compound & space group & system & functional & cell volume per atom [Å3/atom] & lab value \\
\hline
tetragonal ordered Hf0.25Zr0.75O2 & No. 115 & +1.6% biaxial strain parallel to (001) & rev-vdW-DF2 & 11.5 & - \\
tetragonal HfN3NbZr & No. 107 & +1.6% biaxial strain parallel to (001) & r2SCAN & 11.9 & - \\
tetragonal BiIn & No. 129 & under uniaxial strain of +1.2% in the [001] direction & PBE & 31.5 & unstrained BiIn (P4/nmm): volume = 29.88 Å³/atom (diffraction) \\
hexagonal PbTi3 & No. 194 & - & PET-OMAD-S (machine-learned potential) & 17.9 & - \\
WS2 & P63/mmc & +4.5% uniaxial strain along [1-100] & r²SCAN+rVV10 & 18.6 & unstrained WS2 (P63/mmc): volume = 17.68 Å³/atom (diffraction) \\
K2NiF4-type Ba2O4Zr & - & - & optB88-vdW & 17.4 & volume = 17.16 Å³/atom (diffraction) \\
AlAs & - & +1.6% biaxial strain parallel to (110) & GFN1-xTB (tight binding) & 22.1 & unstrained AlAs (F-43m): volume = 22.67 Å³/atom (diffraction) \\
orthorhombic GeO8Zr3 & No. 71 & under uniaxial strain of -2% in the [010] direction & rigid-ion Morse (force field) & 11.8 & unstrained GeO8Zr3 (I-42m): volume = 10.91 Å³/atom (diffraction) \\
hexagonal ordered YIn0.5Ga0.5O3 & No. 187 & external pressure of 16 GPa & MACE-MPA-0 (machine-learned potential) & 12.6 & - \\
TiF & P63/mmc & at 10 GPa & MACE-MPA-0 (machine-learned potential) & 10.2 & - \\
tetragonal AgF5Li4 & No. 139 & - & vdW-DF-cx & 10.8 & - \\
HfTi4NbC6 & P3m1 & - & PET-MAD-S 1.6 (machine-learned potential) & 10.8 & - \\
hexagonal O2Si & No. 181 & - & MACE-MPA-0 (machine-learned potential) & 14.0 & volume = 13.23 Å³/atom (diffraction) \\
trigonal Cl9K3Sb2 & No. 150 & +3% biaxial strain parallel to (0001) & PBEsol & 33.2 & - \\
tetragonal Ba3Sn2 & No. 96 & - & PBE+D3(BJ) & 39.8 & - \\
tetragonal CoMnNi6 & No. 123 & under uniaxial strain of -2% in the [001] direction & PBEsol & 10.6 & - \\
monoclinic ordered LaTa0.5Nb0.5O4 & No. 5 & -2.25% biaxial strain parallel to (100) & PET-OMat-S+D3(BJ) (machine-learned potential) & 13.5 & - \\
Heusler LiNi2Sn & - & -1% biaxial strain parallel to (110) & PBE & 13.4 & unstrained LiNi2Sn (Fm-3m): volume = 13.25 Å³/atom (diffraction) \\
Fe5Co2 & Fmmm & +1.6% biaxial strain in the (001) plane & MACE-MPA-0 (machine-learned potential) & 11.9 & - \\
18R-SZn & - & - & LDA & 18.9 & SZn (P63mc): volume = 19.81 Å³/atom (diffraction) \\
tetragonal AsNiPt & No. 129 & - & PBEsol & 14.0 & - \\
tetragonal SbTeTh & No. 129 & -1% biaxial strain parallel to (100) & PBEsol & 28.7 & - \\
rhombohedral Ni2SSc2Sn & No. 160 & +1% biaxial strain parallel to (0001) & PBEsol & 17.1 & - \\
trigonal S3TaTeW & No. 156 & - & r²SCAN+D3(BJ)-ATM & 20.5 & - \\
monoclinic ordered PtNiSi0.5Ge1.5 & No. 6 & - & r2SCAN & 14.7 & - \\
rutile GeO2 & No. 136 & under uniaxial strain of +1% in the [100] direction & LDA & 9.1 & unstrained GeO2 (P42/mnm): volume = 9.22 Å³/atom (diffraction) \\
SrPbF4 & R-3m & -2% biaxial strain in the (0001) plane & MACE-MPA-0 (machine-learned potential) & 17.2 & - \\
cubic Au3Ga & No. 221 & - & r2SCAN & 17.2 & - \\
rock-salt AsSc & No. 225 & - & r2SCAN & 20.5 & volume = 20.39 Å³/atom (diffraction) \\
trigonal BiI3 & No. 162 & - & rev-vdW-DF2 & 44.0 & BiI3 (R-3): volume = 42.23 Å³/atom (diffraction) \\
tetragonal C4Nb3V3 & No. 99 & external pressure of 2.5 GPa & PET-OMat-S (machine-learned potential) & 11.9 & - \\
monoclinic AlGaO3 & No. 8 & -1% biaxial strain parallel to (100) & PBE & 10.2 & - \\